DFT results

β-GaS (P63/mmc) was studied in vdW-DF-C09, where its lowest Γ-point phonon frequency excluding acoustic modes (imaginary reported as negative) equals 28.02 cm^-1. When HgTe (zinc blende, F-43m) is measured, the highest zone-centre phonon is 116 cm⁻¹ (film, 1.5 K, resonant Raman scattering). Within MACE-MPA-0 (machine-learned potential), cinnabar HgTe (P3121) (at 3 GPa) (remark: without LO-TO splitting) is found to have a highest optical phonon frequency at Γ of 163 cm^-1. Al2PAs (P-4m2) (+1.2% biaxial strain in the (001) plane) was studied in PBE, where its lowest Γ-point phonon frequency excluding acoustic modes (imaginary reported as negative) equals 122.7 cm^-1 and its mean clamped-ion dielectric constant equals 8.894. InGaAlSb3 (P3m1) was studied in PBE, where its K_0 equals 42 GPa. Measurements on unstrained LiInO2 (tetragonal α-LiFeO2 structure, I41/amd) find a = 4.3, c = 9.32 Å. Within PBEsol, LiInO₂ (I4₁/amd) ((001) in-plane biaxial strain of -3%) is found to have a unit-cell parameter a of 4.209 Å, a length of lattice vector c of 9.864 Å, a theoretical density of 5.844 g/cc, an average nearest-neighbor distance of 2.119 Å, a minimum distance from Li to its nearest neighbors of 2.119 Å and a maximum first-shell Li–neighbour separation r_max of 2.710 Å. Within SevenNet-l3i5 (machine-learned potential), CoAgSb₄ (P2₁/c) is found to have an atomic volume of 23 A^3/atom. Within LDA, Pt₃Se₄Te₂ (P3̄m1) (remark: doubtful) is found to have a mean density of states in a window of roughly ±0.2 eV centred on E_F of 0.316 states/eV per atom. Within HSE06, matlockite-type SrFBr (P4/nmm) is found to have a calculated minimum direct energy gap of 6.287 eV.